With GGA-PBEsol, we obtain for MoCl3 (Pm-3m) a refractive index at 193 nm of 1.223.
Calculations on O₄YYb (Cm) with MACE-MPA-0 (machine-learned potential) yield a formation energy of -2.71 eV per atom.
With GGA-PBEsol, we obtain for CsS₂Tm (R3̄m) (+1% biaxial strain in the (0001) plane) (remark: doubtful: the reference from which the result counts may be unsound) an energy relative to the unstrained cell of -7.307 meV/atom.
Calculations on BaZnGa2 (Cmcm) with GGA-PBEsol (remark: without LO-TO splitting) yield a highest zone-center phonon frequency of 204 cm⁻¹.
With SevenNet-l3i5 (machine-learned potential), we obtain for As₂Ta₃ (P4/m) a bulk modulus of 182 GPa.
Calculations on Zn4Sn3SiP8 (C2) (+2.4% biaxial strain in the (001) plane, other dimensions held) with HSE12s yield a computed band gap of 1.76 eV.
With HSE, we obtain for Co₄InNi₅ (P4/mmm) (remark: doubtful: the cell isn't fully relaxed) a volume of 12.6 Å³ per atom.
Calculations on Co₂Ni₃ (I4/mmm) (on the lattice of Rh2Ni3) with revTPSS yield a density of states within about 0.2 eV of the Fermi level of 1.112 states/eV per atom, a spin polarisation near the Fermi level of -72.15 % and a largest spin moment on one atom of 1.852 μB.
Calculations on AgO₃S (P2₁/m) with GGA-PBEsol (remark: without LO-TO splitting) yield a highest zone-center phonon frequency of 1056 cm⁻¹.
Calculations on Zr8W (I4/mmm) (+1% biaxial strain in the (001) plane) with r²SCAN yield a density of states within about 0.2 eV of the Fermi level of 1.497 states/eV per atom, an energy relative to the unstrained cell of 1.279 meV/atom and a mean in-plane stress, positive in tension of 1.056 GPa.
With HLE16, we obtain for Ca₃O₈V₂ (C2/m) (-2.25% uniaxial strain along [010], other dimensions held) (remark: doubtful) a hole mass (harmonic mean over directions) of 3.095 m_e.
With GW (G₀W₀@PBEsol), we obtain for CdMg₂Se₄Sn (C2/m) (+1.5% biaxial strain in the (010) plane, other dimensions held) a computed smallest direct gap of 2.102 eV.
Calculations on GaNiPdPt (Pmmm) with PBEsol+SOC yield a computed band gap of 0.00 eV.
Calculations on La4Bi3Te (Pmmm) with r²SCAN yield a density of states within about 0.4 eV of the Fermi level of 0.349 states/eV per atom and an energy relative to the I4/mmm order of 2.259 meV/atom.
With r²SCAN, we obtain for Ba₃Bi₄Cu₂Mg₂ (P3̄m1) (-2% biaxial strain in the (0001) plane) a lattice constant a of 4.690 Å, a lattice constant c of 18.11 Å, a density of 6.852 g/cm³, a mean distance to the nearest neighbour of 3.003 Å, a shortest distance from Ba to its first shell of neighbours of 3.530 Å and a longest distance from Ba to its first shell of neighbours of 3.633 Å.
With MACE-MPA-0 (machine-learned potential), we obtain for BiO₈SbTl₂ (Immm) (remark: without LO-TO splitting) a highest zone-center phonon frequency of 613 cm⁻¹.
With PET-OMAD-S+D3(BJ) (machine-learned potential), we obtain for C4H7BrINS2 (Cc) (at 3 GPa) a volume of 11.2 Å³ per atom. Experiment gives C4H7BrINS2 (Cc) at ambient pressure a volume of 14.56 Å³/atom (293 K, diffraction).
With r²SCAN, we obtain for monoclinic AlNbO₄ (+1.5% shear strain between [100] and [010]) (remark: doubtful) a hole mass (harmonic mean over directions) of 2.951 m_e.
With vdW-DF-cx, we obtain for CO₂ (P4₂/mnm) (remark: doubtful) a hole mass (harmonic mean over directions) of 4.052 m_e.
With rev-vdW-DF2, we obtain for OSc₂Y₂ (P4/mmm) (at 6 GPa) a volume of 19.7 Å³ per atom.
With PBEsol+D3(BJ), we obtain for LiHS (Pmc21) a mean electron effective mass of 0.47 electron masses.
Calculations on AgTe₂Zn (Fdd2) with GGA-PBEsol yield a volume of 28.8 Å³ per atom.
With r2SCANh, we obtain for CdGeI₄ (C2/m) a computed band gap of 2.74 eV.
With r²SCAN, we obtain for CdO₂Zn (I4₁/amd) (at 5 GPa) a computed smallest direct gap of 1.940 eV.